[PBE+D3] fcc copper: average volume per atom = 11.5 Å3/atom; vs experiment: volume 11.81 Å³/atom (diffraction)
[LDA] Ga4AlPSb4 in Cm: electron band mass = 0.04 m₀
[PBE] cubic indium monophosphide in F-43m: Hill shear modulus = 31.76 GPa, polycrystalline Young's modulus (Hill) = 81.04 GPa, elastic tensor component C11 = 88.09 GPa, elastic tensor component C12 = 46.41 GPa, elastic tensor component C44 = 42.12 GPa; vs experiment: shear modulus 33 GPa, Young's modulus 89 GPa, C11 101.1 GPa (zincblende, 300 K), C12 57.6 GPa (cubic ZnS structure), C44 46 GPa (cubic ZnS structure)
[r²SCAN+D3(BJ)] WMo3S6Se2 in Pm, -1% uniaxial strain along [010] (remark: doubtful): electron band mass = 0.67 m₀
[B3LYP] ordered Ga0.5Al0.5Sb in P3m1: computed minimum vertical band gap = 1.221 eV
[LDA] Zn2Hg6SeSTe6 in R3m (remark: doubtful: it includes the strain energy of another functional's geometry): E_form = -0.22 eV/atom
[PBEsol] rorisite (CaFCl), external pressure of 5 GPa: cell parameter a = 3.774 Å, cell length c = 6.560 Å, density = 3.361 g/cc, mean distance to the closest neighbouring atom = 2.489 Å, shortest Ca nearest-neighbour distance = 2.301 Å, longest Ca–X distance (X = first-shell neighbor) = 2.301 Å; vs experiment: CaFCl (P4/nmm) at ambient pressure: a = 3.89, c = 6.81 Å (X-ray diffraction)
[PBE+D3(BJ)] tin(IV) oxide (SnO2) in P-3m1: E_form = -1.56 eV/atom; vs experiment: SnO2 (tetragonal, P42/mnm): formation enthalpy -580.7 kJ/mol (298 K)
[HSE06] Al2SbBi in R3m: computed minimum vertical band gap = 1.168 eV
[PBEsol] FeCO3 in R-3c, on the lattice of CoCO3: mean distance to the closest neighbouring atom = 1.445 Å, average of the 6 shortest interatomic distances from the Fe site = 2.069 Å
[PET-OMAD-S+D3(BJ) (machine-learned potential)] AgInPCl in P3m1, +3% biaxial strain in the (10-10) plane (remark: without LO-TO splitting): highest Γ-point phonon frequency = 339 cm^-1
[rVV10] lead sulphide (PbS) in Cmcm: average volume per atom = 27.0 Å3/atom; vs experiment: PbS (Fm-3m): volume 25.98 Å³/atom (200 K, diffraction)
[MEAM (force field)] FePd in R-3m, -3% biaxial strain in the (10-10) plane: elastic strain energy = 19.23 meV/atom, ⟨σ_∥⟩ (tension positive) = -7.883 GPa
[PBEsol+D3(BJ)] ordered Cd0.5Zn0.5S in R3m: E_form = -0.74 eV/atom
[PBE] Ba2SrO3 in P-3m1, external pressure of 4 GPa: average volume per atom = 19.6 Å3/atom
[r²SCAN0] macedonite (lead titanium oxide), +1% (110) biaxial strain (remark: doubtful: the step to a band edge, which was taken from another method's bands, may not hold here): computed minimum vertical band gap = 4.685 eV